DFT results

Compound & Symmetry & Case & Theory & Remark & Highest zone-center phonon [cm-1] & experimental value \\
\hline
Ga5AgS8 & No. 216 & - & PBEsol & without LO-TO splitting & 424 & - \\
WSeCl4 & No. 2 & - & PET-OMAD-S+D3(BJ) (machine-learned potential) & without LO-TO splitting & 388 & - \\
tetrarooseveltite (BiAsO4) & - & -0.5% equibiaxial strain in (110) & PBEsol & without LO-TO splitting & 780 & - \\
1T-VS2 & No. 164 & uniaxial strain ∥ [11-20]: +2.4% & LDA & doubtful; without LO-TO splitting & 436 & unstrained VS2 (P-3m1): highest zone-centre phonon = 390 cm⁻¹ (powder, 5 K, far-infrared absorption in a CsI pellet) \\
Si5C & No. 156 & fixed Ge5C cell & HSE06 & without LO-TO splitting & 686 & - \\
ordered AgIn0.5Ga0.5Te2 & No. 121 & - & PBEsol & without LO-TO splitting & 206 & - \\
hexagonal ZrO & - & shear strain of +1.8% between the [0001] and [1-100] directions & PBEsol & without LO-TO splitting & 536 & - \\
ordered Mg0.25Cd0.75Se0.25S0.25Te0.5 & No. 6 & - & r²SCAN & without LO-TO splitting & 303 & - \\
TiSnPtS6 & R3 & +1.2% biaxial strain in the (0001) plane & SevenNet-0+D3(BJ) (machine-learned potential) & doubtful: it relaxed to a cell whose proportions differ from the given one's by over 8%; without LO-TO splitting & 326 & - \\
HfTe & No. 109 & - & rev-vdW-DF2 & without LO-TO splitting & 185 & - \\
ordered Y2In1.5Ga0.5Se & No. 6 & uniaxial strain ∥ [010]: +2.4% & r²SCAN & without LO-TO splitting & 221 & - \\
TaMoNiAl & No. 216 & - & PBEsol & without LO-TO splitting & 300 & - \\
Pb5SnS2Te4 & No. 6 & -2.4% equibiaxial strain in (100) & PBEsol & without LO-TO splitting & 186 & - \\
PbAg2S2 & No. 164 & - & PET-MAD-S 1.6 (machine-learned potential) & without LO-TO splitting & 238 & - \\
Rb2ZnBr4 & No. 139 & - & r²SCAN & without LO-TO splitting & 149 & - \\
alpha-PbF2 & - & - & r²SCAN & without LO-TO splitting & 357 & PbF2 (Fm-3m): highest zone-centre phonon = 257 cm⁻¹ (300 K, Raman scattering) \\